First-principles data

## WGeSi [P4/mmm, No. 123]
optB88-vdW results
remark: doubtful: it includes the strain energy of another functional's geometry
ΔEf: 0.14 eV/atom

## AgScS2 [I-42d, No. 122]
GGA-PBEsol results
ΔEf: -1.12 eV/atom

## β-TaNO [P2_1/c, No. 14], +1% biaxial strain in the (001) plane
vdW-DF2 results
calculated VBM–CBM gap: 1.97 eV
experiment: unstrained TaNO (P21/c): band gap = 2.5 eV

## MgIrZn2 [P4/mmm, No. 123]
vdW-DF-cx results
remark: without LO-TO splitting
maximum zone-center phonon frequency (no LO-TO splitting): 317 cm^-1

## Ge5S4Se [R-3m, No. 166]
r²SCAN results
crystallographic density Dx: 4.705 g/cm^3
average distance from each atom to its closest neighbor: 2.713 angstrom
lattice parameter along the a axis: 3.848 angstrom
unit cell dimension c: 47.10 angstrom
average nearest-neighbor distance at the 6-coordinate Ge site: 2.720 angstrom

## CdZn2HgSe3Te [Cm, No. 8]
r²SCAN results
hole effective mass (harmonic mean over directions): 0.173 m_0
frequency of the highest optical mode at Γ in the computed cell: 199.5 cm^-1
formation energy referenced to the Cm phases of CdZn3Se3Te and CdHg3Se3Te: 1.028 meV atom⁻¹

## CoAl2 [Fm-3m, No. 225]
r²SCAN results
ΔEf: -0.20 eV/atom

## molybdenum diboride (MoB2) [Pmmn, No. 59]
r²SCAN results
V/N: 9.5 A^3/atom
experiment: MoB2 (P6/mmm): volume = 8.36 Å³/atom (diffraction)

## Mg3GeSe4 [I-42m, No. 121]
HSE06 results
calculated VBM–CBM gap: 1.80 eV

## LaAg3Si2 [Cmmm, No. 65]
HSE06 results
remark: without LO-TO splitting
maximum zone-center phonon frequency (no LO-TO splitting): 262 cm^-1

## Ti3Ni [P4/mmm, No. 123]
MACE-MPA-0 (machine-learned potential) results
V/N: 15.3 A^3/atom

## 1T-HfS2 [P-3m1], -4.5% uniaxial strain along [11-20]
HSE06+D3(BJ) results
calculated lowest direct band-gap energy E_dir: 2.372 eV

## Ba2CuS3 [Immm, No. 71]
MS-B86bl results
V/N: 27.5 A^3/atom

## Pd2CoNi [C2/m, No. 12]
GGA-PBEsol results
electronic density of states near the Fermi level (within about 0.2 eV): 1.168 states/eV per atom
average Fermi velocity: 2.746 10⁵ m/s
spin polarization near EF: -72.29 %
GH: 94.05 GPa
Hill-averaged Young's modulus: 245.8 GPa
largest atomic spin magnetic moment: 1.981 μB

## Ru2Pt3 [R-3m, No. 166]
LDA results
calculated VBM–CBM gap: 0.00 eV

## molybdenum digermanide (MoGe2) [Fddd, No. 70]
vdW-DF2 results
remark: doubtful: it relaxed to a cell whose proportions differ from the given one's by over 8%
V/N: 17.7 A^3/atom
experiment: MoGe2 (Pnma): volume = 15.65 Å³/atom (diffraction)

## InGaBSb3 [Imm2]
PET-MAD-S 1.6 (machine-learned potential) results
Debye temperature from elastic constants: 255.8 K

## In5Sb3Se3 [Pmm2]
HSE06 results
calculated lowest direct band-gap energy E_dir: 0.435 eV

## NiAg7 [Fm-3m]
SevenNet-l3i5 (machine-learned potential) results
GH: 31.68 GPa
Hill-averaged Young's modulus: 86.90 GPa
elastic stiffness c11: 135.9 GPa
elastic stiffness c12: 101.1 GPa
elastic stiffness c44: 47.29 GPa
VRH Poisson's ratio: 0.371

## MgHgSi2Sb4 [I-4, No. 82]
PET-MAD-S 1.6 (machine-learned potential) results
GH: 21.71 GPa
Hill-averaged Young's modulus: 56.50 GPa
elastic stiffness c11: 69.96 GPa
elastic stiffness c12: 37.85 GPa
elastic stiffness c13: 38.11 GPa
elastic stiffness c33: 60.22 GPa

## YAgZn [P-6m2, No. 187]
PET-OMAD-S (machine-learned potential) results
V/N: 20.2 A^3/atom

## Mg2Cd2BeTe5 [R3m]
HISS+SOC results
calculated lowest direct band-gap energy E_dir: 2.305 eV

## Ba3Ga2WO9 [P-3m1, No. 164]
r²SCAN results
remark: without LO-TO splitting
maximum zone-center phonon frequency (no LO-TO splitting): 784 cm^-1

## r-boron nitride
HSE06 results
calculated VBM–CBM gap: 5.38 eV
experiment: optical gap = 5.95 eV (3-layer polytype, 8 K, micro-photoluminescence)

## Zr8Si3Ge [P422, No. 89]
r²SCAN results
V/N: 19.6 A^3/atom

## SrMgAu2Si2 [P-3m1, No. 164]
PET-OMat-S (machine-learned potential) results
V/N: 20.7 A^3/atom

## Pt3ZnGa2 [P4/mmm, No. 123]
LDA results
calculated VBM–CBM gap: 0.00 eV

## Al5N2PAs2 [R3m, No. 160]
PET-OMAD-S+D3(BJ) (machine-learned potential) results
ΔEf: -0.50 eV/atom

## SrBeSbH [P3m1, No. 156], +3% uniaxial strain along [0001], other dimensions held
r2SCAN+rVV10 results
energy relative to the unstrained structure: 4.249 meV atom⁻¹
uniaxial stress (tension positive): 2.416 GPa

## Ba2ScSbO6 [Fm-3m, No. 225], +1.5% biaxial strain in the (001) plane
optB88-vdW results
V/N: 14.7 A^3/atom

## CdS [P42/mnm], -1.2% uniaxial strain along [110]
WC results
calculated lowest direct band-gap energy E_dir: 1.100 eV
experiment: unstrained CdS (wurtzite, P63mc): band gap = 2.5 eV (bulk)

## AgBi3S6 [P-1, No. 2]
r²SCAN results
V/N: 24.8 A^3/atom